Simulation summary

According to HSE06, Mg2PtAl (space group P63/mmc) has a volume of 18 Å3/atom.
At the r2SCAN level, Ti4CoAu8Al3 (space group P4/mmm) (at 8 GPa) shows a volume of 16 Å3/atom.
At the PET-MAD-S 1.6 (machine-learned potential) level, In3Ga5C6 (space group Pm) shows a volume of 15 Å3/atom.
At the PBEsol level, ZnTi2O4 (space group Cmcm) shows a volume of 10 Å3/atom.
At the rigid-ion Morse (force field) level, BaZr4O9 (space group Pmmn) shows a volume of 16 Å3/atom.
According to r2SCAN, Mg2AlSbN4 (space group Pmn21) has a volume of 13 Å3/atom.
At the MACE-MPA-0 (machine-learned potential) level, CaLaZn (space group I4mm) shows a volume of 31 Å3/atom.
According to r2SCAN, Ag2MgSnS4 (space group Ama2) has a volume of 24 Å3/atom.
At the PBEsol level, SnZrO3 (space group Amm2) shows a volume of 14 Å3/atom.
At the rev-vdW-DF2 level, AuS2TaO7 (space group Cmcm) shows a volume of 14 Å3/atom.
According to rev-vdW-DF2, SrMnCl4 (space group P2/m) has a volume of 27 Å3/atom.
According to PBEsol, Zr5Bi (space group Cmmm) has a volume of 22 Å3/atom.
At the GFN1-xTB (tight binding) level, Ga2AlP3 (space group P3m1) shows a volume of 22 Å3/atom.
At the HSE06 level, Pb3Si3N8 (space group P-6) (-1.6% biaxial strain in the (0001) plane) shows a volume of 13 Å3/atom.
Measurements on NbCo2Sn (Fm-3m) find a volume of 14.56 Å³/atom (diffraction). According to LDA, NbCo2Sn (space group Fm-3m) has a volume of 14 Å3/atom.
At the vdW-DF3-opt1 level, ZnHg3S4 (space group P-43m) shows a volume of 24 Å3/atom.